Computed values

| Formula | Space group | System | experiment | Functional | Remark | Result |
|---|---|---|---|---|---|---|
| Sn3Th5 | P63/mcm, no. 193 | - | - | SevenNet-l3i5 (machine-learned potential) | - | elastic constant C44 13.02 GPa; Poisson's ratio (Hill average) 0.376; longitudinal speed of sound in a polycrystal 2.975 km/s; transverse speed of sound in a polycrystal 1.328 km/s; elastic Debye temperature 141.9 K |
| theta-Al2O3 | C2/m, no. 12 | (001)-plane biaxial strain: -0.8% | - | LDA | - | hole mass (harmonic mean over directions) 4.094 m_e |
| WNbO4 | I-4m2, no. 119 | - | - | MS2 | - | density of states within about 0.2 eV of the Fermi level 0.235 states/eV per atom |
| Nb2TaSrO6 | Amm2, no. 38 | - | - | SevenNet-l3i5 (machine-learned potential) | - | volume 13.2 Å³/atom |
| Ge5C3 | P-43m, no. 215 | uniaxially strained by +1% along [001] | - | GFN1-xTB (tight binding) | - | energy relative to the unstrained cell 0.669 meV/atom; uniaxial stress, positive in tension 1.424 GPa |
| TaCrC2 | P4/mmm, no. 123 | - | - | PBE | without LO-TO splitting | highest zone-center phonon 640 cm-1 |
| IrBa2O4 | I4/mmm, no. 139 | uniaxially strained by +3% along [100] | - | MACE-MPA-0 (machine-learned potential) | - | lowest optical phonon at the zone centre (negative if imaginary) 63.90 cm⁻¹ |
| NiCo2Fe | C2/m, no. 12 | - | - | LDA | - | density of states within about 0.2 eV of the Fermi level 1.118 states/eV per atom; mean Fermi velocity 2.561 10⁵ m/s; spin polarisation near the Fermi level -68.87 %; largest spin moment on one atom 2.602 μB |
| Zr2HfSr3O9 | P4/mmm, no. 123 | +2% [001] uniaxial strain, lateral dimensions fixed | - | revTPSS | - | hole mass (harmonic mean over directions) 1.306 m_e; energy relative to the unstrained cell 5.188 meV/atom; uniaxial stress, positive in tension 6.175 GPa |
| AgAuS | Cmcm | - | - | PBEsol | - | longest distance from Ag to its first shell of neighbours 2.419 Å |
| LiScO2 | P41212 | - | - | MACE-MPA-0+D3(BJ) (machine-learned potential) | - | elastic constant C44 27.04 GPa; Poisson's ratio (Hill average) 0.354 |
| TaBiCs4F12 | P-3m1, no. 164 | - | - | PET-MAD-S 1.6+D3(BJ) (machine-learned potential) | - | formation energy -3.17 eV/atom |
| Pb2GaSbO6 | P4/mmm | +2.25% uniaxial strain along [110] | - | WC | - | calculated band gap 0.52 eV |
| RbPbI3 | Pnma | - | - | PBE | - | formation energy -1.20 eV/atom |
| GaInPSb | P3m1, no. 156 | - | - | r2SCAN+D4 | - | density of states within about 0.2 eV of the Fermi level 0.128 states/eV per atom |
| AlGaInN3 | Cc, no. 9 | ε_biax = +2.4% in the (100) plane, all other strains zero | - | PBE+D3(BJ) | - | calculated band gap 1.43 eV |
| In3BP4 | R3m | - | - | PET-OMAD-S (machine-learned potential) | - | elastic constant C44 29.44 GPa |
| rock salt CoO | - | - | ordered moment 3.8 μB (NaCl type, for Co, extrapolated to 0 K) | LAK | not the ground state | density of states within about 0.2 eV of the Fermi level 1.899 states/eV per atom; mean Fermi velocity 0.849 10⁵ m/s; spin polarisation near the Fermi level -100 %; largest spin moment on one atom 2.710 μB |
| GeSi5 | P3m1, no. 156 | under 1 GPa pressure | - | GFN1-xTB (tight binding) | - | volume 22.1 Å³/atom |
| MnZnTe2 | P-3m1, no. 164 | - | - | PBEsol | not the ground state | formation energy -0.05 eV/atom |
| RuHfSr2O6 | I4/m, no. 87 | - | - | PBE | - | volume 13.1 Å³/atom |
| K2S | Fm-3m, no. 225 | - | volume 33.65 Å³/atom (diffraction) | PBE | - | volume 34.3 Å³/atom |
| Li3PTe4 | I-42m | - | - | PET-OMAD-S (machine-learned potential) | doubtful: it relaxed to a cell whose proportions differ from the given one's by over 8% | lowest optical phonon at the zone centre (negative if imaginary) 45.93 cm⁻¹ |
| AlB2 | P6/mmm, no. 191 | - | - | revPBE | - | lowest optical phonon at the zone centre (negative if imaginary) 282.1 cm⁻¹ |
| RbCuTiN2 | P-4m2 | +0.8% biaxial strain in the (110) plane | - | PBEsol | - | volume 16.6 Å³/atom |
| Al3PAs2 | Imm2, no. 44 | with the lattice vectors of Ga3PAs2 | - | B3LYP | - | calculated smallest direct gap 2.941 eV |
| FePd2Ni3 | P4mm | on the lattice of FeCo2Ni3 | - | LDA | - | density of states within about 0.2 eV of the Fermi level 1.378 states/eV per atom; spin polarisation near the Fermi level -42.68 %; largest spin moment on one atom 2.326 μB |
| SrRuO3 | Imma | -3% biaxial strain in the (001) plane | unstrained SrRuO3 (Pnma): volume 12.08 Å³/atom (diffraction) | PBEsol | - | volume 11.5 Å³/atom |
| Cr2BiYO6 | R3, no. 146 | (0001)-plane biaxial strain: +3.6% | - | BLYP | - | calculated band gap 1.08 eV |
| InGa2SbBi2 | P3m1, no. 156 | (0001)-plane biaxial strain: -0.75% | - | r2SCAN+D3(BJ) | - | volume 32.3 Å³/atom |
| Pt9Re | P-6m2, no. 187 | under 6 GPa pressure | - | PET-OMAD-S (machine-learned potential) | - | volume 14.7 Å³/atom |
| ordered Zr0.5Ti0.5Si | Pmn21, no. 31 | - | - | LDA | - | density of states within about 0.2 eV of the Fermi level 0.297 states/eV per atom |